Simulation summary

WGeSi (#107) / r²SCAN / formation energy per atom -0.06 eV atom⁻¹
CaHf(BO3)2 (R-3) / GGA-PBEsol / formation energy per atom -3.01 eV atom⁻¹
RbCuO2 (Cmcm) / r2SCAN+rVV10 / formation energy per atom -1.16 eV atom⁻¹
NaTlO (#62) / r²SCAN / formation energy per atom -1.05 eV atom⁻¹
ThIrAs (P63/mmc) / GGA-PBE / formation energy per atom -1.06 eV atom⁻¹
NaAgIn4Bi (#123) / r2SCAN+rVV10 / formation energy per atom -0.10 eV atom⁻¹
Cs3K2ThP3 (#12) / r2SCAN+rVV10 / formation energy per atom -0.71 eV atom⁻¹
Sr3As8P6 (#14) / r2SCAN+rVV10 / formation energy per atom -0.50 eV atom⁻¹
CsHg2ScCl6 (#12) / r2SCAN+rVV10 / formation energy per atom -1.76 eV atom⁻¹
antimony trifluoride (#40) / r2SCAN+D4 / formation energy per atom -2.50 eV atom⁻¹ [measured: formation enthalpy -915.5 kJ/mol, or -2.372 eV/atom (orthorhombic, 298 K)]
NbNi3 (#194) / GGA-PBEsol / formation energy per atom -0.32 eV atom⁻¹ [measured: NbNi3 (Pmmn): formation enthalpy -130 kJ/mol, or -0.33 eV per atom (give or take 0.049, by calorimetry)]
LaCu2 (#191) / r²SCAN / formation energy per atom -0.20 eV atom⁻¹
GaRhO3 (#161) / r²SCAN / formation energy per atom -1.47 eV atom⁻¹
CeIrGa2 (#63) / r²SCAN / formation energy per atom -0.78 eV atom⁻¹
CsCaI3 (I4/mcm) / r2SCAN+rVV10 / formation energy per atom -1.84 eV atom⁻¹
Zr3Te4S2 (P3m1) / r2SCAN+D4 / formation energy per atom -1.30 eV atom⁻¹